compound  space group  system  theory  remark  top optical phonon [cm-1]  experimental value
Hf2TiZr6Ag3  Cmmm  under biaxial strain of +3% in the (001) plane, other dimensions fixed  SevenNet-l3i5 (machine-learned potential)  without LO-TO splitting  167  -
pyrite-type GeN2  Pa-3  at 20 GPa  PBEsol  without LO-TO splitting  1063  -
ScNbO4  C2/m  -  PBEsol  without LO-TO splitting  850  -
GeSiC  Cm  -  MACE-MPA-0 (machine-learned potential)  doubtful: it relaxed to a cell whose proportions differ from the given one's by over 8%; without LO-TO splitting  796  -
RhSn2  I4/mcm  +2% biaxial strain in the (001) plane  MACE-MPA-0 (machine-learned potential)  without LO-TO splitting  153  -
HgCdSTe  P3m1  -  PET-OMAD-S (machine-learned potential)  without LO-TO splitting  237  -
RbAlSe2  R-3m  -  BEEF-vdW  without LO-TO splitting  336  -
NaBiHf2O6  R3  +3% [11-20] uniaxial strain, lateral dimensions fixed  r2SCAN  without LO-TO splitting  784  -
Ca3PBr3  Pm-3m  -  PBEsol  without LO-TO splitting  226  -
Be3CdZn2Te6  P3m1  -  PBEsol  without LO-TO splitting  484  -
SrGaN  P4/nmm  under uniaxial strain of -3% in the [100] direction  HSE06  without LO-TO splitting  717  -
Ta8Ge3C  P422  -  HSE06  without LO-TO splitting  344  -
ScHfP2  R-3m  -  PBEsol  without LO-TO splitting  361  -
InPd  P6_3/mmc  at the lattice parameters of InCu  rev-vdW-DF2  without LO-TO splitting  334  -
layered perovskite Sr2VO4  -  -  r2SCAN  without LO-TO splitting  568  highest zone-centre phonon 612 cm⁻¹ (tetragonal K2NiF4-type, ceramic, 13 K, infrared reflectivity)
Al6N2P3As  P3m1  -  r2SCAN  without LO-TO splitting  744  -